First-principles data

Task: estimate the DD-RSH-CAM result for zinc-blende gallium arsenide (F4̄3m).
Answer: theoretical fundamental gap at the DD-RSH-CAM level 1.62 eV
Measurements on it find a band gap of 1.42 eV (zincblende, 300 K, spectroscopic ellipsometry).

Task: estimate the r2SCAN, harmonic result for Ba3PtZn2 (Pnma).
Answer: r2SCAN frequency of the lowest optical mode at Γ (negative values denote imaginary frequencies) 14 cm-1, frequency of the top phonon branch at Γ at the r2SCAN level, ignoring LO-TO splitting 138 cm-1, min. cell-doubling phonon freq. (r2SCAN, imaginary as negative) 9 cm-1, largest-magnitude imaginary frequency in the r2SCAN phonon spectrum (shown as negative, 0 if none) 0 cm-1, maximum phonon energy ħω_max (r²SCAN) 142 cm-1 and r²SCAN mean phonon frequency 76 cm-1

Q: What does r2SCAN+U give for BaAu₂O₄ (I4₁/a)?
A: The magnetic moment is 0.0 μB/atom.

Q: What does RPBE give for the (110) surface of Pd16B3 (C2/c)?
A: The work function φ is 4.6 eV.

Task: estimate the r2SCAN result for titanium orthosilicate (F4̄3m).
Answer: ρ_calc 1.89 g/cm^3, energy relative to competing phases 85 meV/atom and energy of cohesion 6.54 eV/atom

Q: What does r2SCAN+D4 give for WO₂ClF (Cc)?
A: The mean atomic volume is 18 Å^3/atom.

Q: What does r2SCAN give for rock-salt strontium telluride (Fm3̄m)?
A: The magnetic moment is 0.0 μB/atom.

Q: What does HSE06 give for Cu₂MgSiS₄ (I4̄2m)?
A: The mean atomic volume is 19 Å^3/atom.
In the lab, Cu2MgSiS4 (Pmn21) shows a volume of 18.83 Å³/atom (293 K, diffraction).